## hexagonal close-packed titanium
EAM (force field) results
mean atomic volume: 17.9 Å³/atom
expt.: volume = 17.64 Å³/atom (diffraction)

## PdAlTe₄ in #2
DFT-HSE06 results
remark: doubtful: this method may have relaxed the cell to another structure than the given one
mean atomic volume: 25.9 Å³/atom

## Nb2Ag in P4/nmm
DFT-PBEsol results
mean atomic volume: 17.3 Å³/atom

## Ta₅Mo₂ in #166
DFT-PBEsol results
mean atomic volume: 16.9 Å³/atom

## ordered Mg₀.₅Zn₀.₅O in #129, at a pressure of 8 GPa
WC results
mean atomic volume: 9.2 Å³/atom

## ZrVB₄ in #191
PET-MAD-S 1.6 (machine-learned potential) results
mean atomic volume: 9.0 Å³/atom

## Sc₅YO₉ in #156
DFT-PBEsol results
mean atomic volume: 11.2 Å³/atom

## HgBe₄S₅ in #119, uniaxial [110] strain of -3%
PET-OMAD-S+D3(BJ) (machine-learned potential) results
mean atomic volume: 15.4 Å³/atom

## TiMoGe in #59
DFT-PBEsol results
mean atomic volume: 15.5 Å³/atom

## wurtzite CdS in P63mc, +1% uniaxial strain along [0001]
DFT-r2SCAN results
mean atomic volume: 25.6 Å³/atom
expt.: unstrained CdS (P63mc): volume = 25.12 Å³/atom (diffraction)

## YAlOSe₂ in #129
HISS+SOC results
mean atomic volume: 19.0 Å³/atom

## ordered In₀.₇₅Al₀.₂₅Sb in #6
MACE-MPA-0 (machine-learned potential) results
mean atomic volume: 34.4 Å³/atom

## AlB₂As₃ in #119, at a pressure of 2.5 GPa
DFT-PBEsol results
mean atomic volume: 16.1 Å³/atom

## half-Heusler HfRhSb in #216
DFT-r2SCAN results
mean atomic volume: 20.5 Å³/atom

## CaGe₃S₄ in #6
DFT (LDA) results
mean atomic volume: 20.2 Å³/atom

## CrTiSiC3 in P3m1
DFT-HSE06 results
mean atomic volume: 11.5 Å³/atom

## Mg₃Zn₃SSe₂Te₃ in #6
DFT (LDA) results
mean atomic volume: 26.3 Å³/atom

## Co₃SiAl₂ in #123
HSE12 results
remark: doubtful
mean atomic volume: 11.1 Å³/atom

## YCuTl₅ in #123
DFT-HSE06 results
mean atomic volume: 25.5 Å³/atom

## Si4C3Ge in P-43m, at 6 GPa
DFT-PBEsol results
mean atomic volume: 12.2 Å³/atom

## As₄O₂SeS₃ in #1
r²SCAN+D3(BJ) results
mean atomic volume: 21.2 Å³/atom

## FeScF₆ in #148
DFT-HSE06 results
remark: doubtful
mean atomic volume: 15.4 Å³/atom

## Lu₃N₂ in #166
HISS results
mean atomic volume: 16.7 Å³/atom

## Ta₂Nb₂CN in #156, -2% isotropic strain within the (112̄0) plane
PET-OMat-S (machine-learned potential) results
mean atomic volume: 13.6 Å³/atom